Computed values

NbMo2ZnN in P4/nmm by PBEsol => bulk modulus K 214 GPa
Zr3TiN5 in Cm by r2SCAN => bulk modulus K 214 GPa
hexagonal calcium oxide in P6_3/mmc by r2SCAN => bulk modulus K 115 GPa; vs lab value: CaO (Fm-3m): bulk modulus = 112 GPa (300 K, adiabatic)
rhombohedral Mg26SiTe27 in R3m by r2SCAN => bulk modulus K 36 GPa
orthorhombic NaCuHfSe3 in Pnma by r2SCAN => bulk modulus K 39 GPa
FeNi2B in Pnma by r2SCAN => bulk modulus K 225 GPa
Li3AlAs2 in Cmce by r2SCAN => bulk modulus K 45 GPa
triclinic CuNbO3 in P-1 by r2SCAN+U => bulk modulus K 140 GPa
rhombohedral aluminum oxyhydroxide in R3m by r2SCAN+rVV10 => bulk modulus K 134 GPa; vs lab value: AlO(OH) (phase not stated): bulk modulus = 134 GPa
trigonal Ni2MoO6 in P-31m by r2SCAN+U => bulk modulus K 216 GPa
Ba4LaSbSe4 in I4/m by r2SCAN+rVV10 => bulk modulus K 42 GPa
orthorhombic Fe5GeSi2 in Cmcm by r2SCAN => bulk modulus K 163 GPa
monoclinic zirconium(IV) nitride in C2/m by r2SCAN => bulk modulus K 193 GPa; vs lab value: Zr3N4 (I-43d): bulk modulus = 213 GPa (equation of state)
orthorhombic zinc germanium nitride in Pna2_1 by r2SCAN => bulk modulus K 186 GPa
tetragonal Ta7BS2 in I4/mmm by r2SCAN+rVV10 => bulk modulus K 114 GPa
tetragonal TbNiRhAs2 in P4/nmm by r2SCAN => bulk modulus K 148 GPa